{"compound": "La₃AlGe", "space_group": "Pm3̄m", "method": "DFT-PBE", "Poisson's ratio (Hill average)": 0.279, "longitudinal speed of sound in a polycrystal [km/s]": 3.777, "transverse speed of sound in a polycrystal [km/s]": 2.091, "elastic Debye temperature [K]": 207.2}
{"compound": "InBNP", "space_group": "P-6m2", "method": "PET-OMAD-S+D3(BJ) (machine-learned potential)", "bulk modulus [GPa]": 85}
{"compound": "PbSiGe₂", "space_group": "Ima2", "system": "Ima2 ordered phase", "method": "optB88-vdW", "density of states within about 0.4 eV of the Fermi level [states/eV per atom]": 0.152}
{"compound": "CuCo₃", "space_group": "Cmmm", "method": "MACE-MPA-0 (machine-learned potential)", "formation energy [eV per atom]": 0.12}
{"compound": "MnCoPd₃Pt₃", "space_group": "Pmm2", "method": "SevenNet-l3i5 (machine-learned potential)", "shear modulus (Hill average) [GPa]": 74.75, "Young's modulus (Hill average) [GPa]": 198.2, "Poisson's ratio (Hill average)": 0.326, "longitudinal speed of sound in a polycrystal [km/s]": 4.527, "transverse speed of sound in a polycrystal [km/s]": 2.301, "elastic Debye temperature [K]": 311.5}
{"compound": "In₂PAs", "space_group": "Pmn2₁", "method": "DFT-PBE", "longest distance from In to its first shell of neighbours [Å]": 2.669}
{"compound": "TaNb₂VO₁₀", "space_group": "Pm", "system": "-1% uniaxial strain parallel to [100]", "method": "DFT-PBEsol", "energy relative to the unstrained cell [meV/atom]": 1.092, "uniaxial stress, positive in tension [GPa]": -2.395}
{"compound": "1T-CrS₂", "method": "DFT (LDA)", "net magnetic moment [μB per atom]": 0.68}
{"compound": "VMnAl₂B₂", "space_group": "Amm2", "system": "+2% (001) biaxial strain, out-of-plane dimension fixed", "method": "DFT-PBEsol", "net magnetic moment [μB per atom]": 0.16}
{"compound": "SnMoTe₄", "system": "two-dimensional structure", "method": "DFT-PBEsol", "density of states within about 0.2 eV of the Fermi level [states/eV per atom]": 0.574}
{"compound": "SrTaTe₃", "space_group": "P6₃/mmc", "method": "PET-OMat-S (machine-learned potential)", "formation energy [eV per atom]": -0.68}
{"compound": "2H-SiGe", "method": "Tersoff (force field)", "volume [Å³ per atom]": 21.3}
{"compound": "SiC", "space_group": "P6₃/mmc", "method": "PET-OMAD-S (machine-learned potential)", "bulk modulus [GPa]": 194, "experimental value": "SiC (phase not stated): bulk modulus = 217 GPa (ceramic, hot-pressed)"}
{"compound": "GeSi7C8", "space_group": "P3m1", "method": "PET-OMAD-S (machine-learned potential)", "shear modulus (Hill average) [GPa]": 171.3, "Young's modulus (Hill average) [GPa]": 403.6, "elastic constant C11 [GPa]": 461.0, "elastic constant C12 [GPa]": 108.7, "elastic constant C13 [GPa]": 56.60, "elastic constant C33 [GPa]": 513.0}
{"compound": "BaCaF₄", "space_group": "R3̄m", "method": "DFT-PBE", "formation energy [eV per atom]": -3.85}
{"compound": "Nb₂CN", "space_group": "Imm2", "method": "DFT-PBE", "volume [Å³ per atom]": 11.0}
{"compound": "AlGaO3", "space_group": "R3c", "system": "+2.4% biaxial strain in the (0001) plane", "method": "PBE0", "computed smallest direct gap [eV]": 6.286, "experimental value": "AlGaO3 (alloy, R-3c): band gap = 6.45 eV (film, XPS energy-loss onset)"}
{"compound": "CsCdBr₃", "space_group": "P6₃/mmc", "method": "DFT-PBEsol", "lowest optical phonon at the zone centre (negative if imaginary) [cm⁻¹]": 20.66, "mean electronic relative permittivity": 3.569, "long-wavelength refractive index (mean over directions)": 1.889, "experimental value": "refractive index = 1.76 (hexagonal, at 1000 nm)"}
{"compound": "ScAlBN₃", "space_group": "Cmcm", "method": "r2SCAN+rVV10", "mean electron effective mass [electron masses]": 0.67}
{"compound": "α-NaVO₃", "space_group": "C2/c", "system": "-1% isotropic strain within the (001) plane", "method": "DFT-PBE", "volume [Å³ per atom]": 14.6, "experimental value": "unstrained NaVO3 (Cc): volume = 13.74 Å³/atom (diffraction)"}
{"compound": "rutile HfO₂", "space_group": "P4₂/mnm", "method": "SCAN", "remark": "doubtful: it includes the strain energy of another functional's geometry", "energy relative to the Pbca structure [meV/atom]": 30.68}
{"compound": "In₄C₂Ge", "space_group": "R3m", "system": "external pressure of 3 GPa", "method": "DFT-PBE", "volume [Å³ per atom]": 20.1}
{"compound": "rutile MgF2", "space_group": "P42/mnm", "system": "-1.2% biaxial strain in the (001) plane", "method": "DFT-PBEsol", "lowest optical phonon at the zone centre (negative if imaginary) [cm⁻¹]": 73.86, "mean electronic relative permittivity": 2.046, "long-wavelength refractive index (mean over directions)": 1.430, "birefringence (extraordinary less ordinary index)": 0.014, "experimental value": "unstrained MgF2 (P42/mnm): refractive index = 1.39 (at 500 nm, wavelength approximate), size of the birefringence = 0.012 (single crystal, green light, optically positive); unstrained MgF2 (rutile, P42/mnm): electronic permittivity = 1.9"}
{"compound": "Al3GaP4", "space_group": "P-43m", "system": "+0.8% biaxial strain in the (111) plane", "method": "DFT-PBEsol", "computed band gap [eV]": 1.46}
{"compound": "ErV2SiC", "space_group": "Cmcm", "method": "DFT-PBE", "volume [Å³ per atom]": 15.0}
{"compound": "VCl₃", "space_group": "R3̄", "system": "+1.5% isotropic strain within the (0001) plane", "method": "DFT-r2SCAN", "remark": "not the ground state", "net magnetic moment [μB per atom]": 0.00}
{"compound": "BaMnSb₂", "space_group": "I4/mmm", "system": "+0.75% uniaxial strain parallel to [110]", "method": "DFT-PBEsol", "largest spin moment on one atom [μB]": 3.626, "energy relative to the unstrained cell [meV/atom]": 0.369, "uniaxial stress, positive in tension [GPa]": 0.558, "experimental value": "BaMnSb2 (I4/mmm): ordered moment = 3.95 μB (for Mn, at 4 K, by neutron diffraction, on a single crystal)"}
{"compound": "BCT-ZnO", "system": "-1.5% uniaxial strain parallel to [100]", "method": "DFT-PBEsol", "lattice constant c [Å]": 3.261, "density [g/cm³]": 5.468, "mean distance to the nearest neighbour [Å]": 1.940, "shortest distance from Zn to its first shell of neighbours [Å]": 1.940, "longest distance from Zn to its first shell of neighbours [Å]": 2.013, "mean transverse strain [%]": 0.549, "experimental value": "unstrained ZnO (P63mc): density = 5.6 g/cm³ (pigment)"}
{"compound": "GaAl2P3", "space_group": "Cm", "system": "+4.5% uniaxial strain along [001], other dimensions held", "method": "DFT-PBE", "computed smallest direct gap [eV]": 1.634}
{"compound": "WOS", "space_group": "Cmmm", "system": "+2% uniaxial strain parallel to [100]", "method": "DFT-PBE", "computed band gap [eV]": 0.00}
{"compound": "GaTe", "system": "sheet, +1% biaxial strain in its plane", "method": "rSCAN", "electron affinity [eV]": 3.79}
{"compound": "C36 NbCo₂", "space_group": "P6₃/mmc", "method": "DFT (LDA)", "density of states within about 0.4 eV of the Fermi level [states/eV per atom]": 1.508}